Sn3Sb4 (P63/m), pressure: 3 GPa
functional: MACE-MPA-0 (machine-learned potential)
cell volume per atom: 26.2 Å3/atom

hexagonal Na3Sb (P63/mmc)
functional: HSE06@PBE
calculated lowest direct band-gap energy E_dir: 1.032 eV
observed: band gap 1.1 eV (hexagonal, Na3As type, n-type)

Si3Ge5 (P-43m), +1% (001) biaxial strain
functional: GFN1-xTB (tight binding)
cell volume per atom: 23.7 Å3/atom

Si3Ge2Sn (P3m1), +1.5% uniaxial strain along [1-100]
functional: PET-MAD-S 1.6 (machine-learned potential)
elastic strain energy: 1.579 meV per atom
σ_uniaxial (tensile > 0): 1.506 GPa

HfSiO4 (Cmmm)
functional: DFT-LDA
enthalpy of formation: -3.39 eV/atom
observed: HfSiO4 (hafnon (zircon structure), I41/amd): formation enthalpy -2050.6 kJ/mol (298 K, drop solution calorimetry)

cubic perovskite TiCaO3
functional: r2SCAN meta-GGA
remark: doubtful
wavenumber of the lowest-lying optical phonon at the Brillouin zone centre (negative if imaginary): -129.8 cm-1

ZnP2O6 (C2/c)
functional: GGA-PBE
cell volume per atom: 12.0 Å3/atom
observed: volume 11.31 Å³/atom (diffraction)

NaAsF6 (R-3)
functional: GGA-PBE
calculated bandgap energy: 5.37 eV

PbO, freestanding sheet, +1.5% equibiaxial in-plane strain
functional: GGA-PBE
wavenumber of the lowest-lying optical phonon at the Brillouin zone centre (negative if imaginary): 77.34 cm-1

TiZrSr2O6 (I4/m), +1.5% (110) biaxial strain
functional: PET-OMat-S (machine-learned potential)
cell volume per atom: 13.5 Å3/atom

MoCr3O12 (R-3)
functional: GGA-PBE
ρ: 3.680 g/cm³
mean nearest-neighbour (NN) spacing: 1.761 angstrom
cell parameter a: 10.43 angstrom
cell parameter along the c axis: 6.385 angstrom
average of the 6 shortest interatomic distances from the Cr site: 1.828 angstrom

omega-phase Ti
functional: EAM (force field)
wavenumber of the lowest-lying optical phonon at the Brillouin zone centre (negative if imaginary): -91.58 cm-1

Zn3SnO4 (P3m1)
functional: GGA-PBEsol
cell volume per atom: 13.2 Å3/atom

InSc3N4 (R-3m)
functional: DFT-LDA
enthalpy of formation: -1.72 eV/atom

In4Se3S (P3m1), 0% unlike-species pairs, P3m1 ordering
functional: PBE+D3(BJ)
ρ: 5.356 g/cm³
mean nearest-neighbour (NN) spacing: 2.624 angstrom
cell parameter a: 3.986 angstrom
cell parameter along the c axis: 32.81 angstrom

GeSnBr2I2 (R3m), -1.2% uniaxial deformation along [1-100]
functional: rev-vdW-DF2
cell parameter a: 4.219 angstrom
cell parameter along the c axis: 40.07 angstrom
ρ: 4.841 g/cm³
mean nearest-neighbour (NN) spacing: 2.985 angstrom
shortest I–X distance (X in the first shell): 3.018 angstrom
d_max from I to its first coordination shell: 3.165 angstrom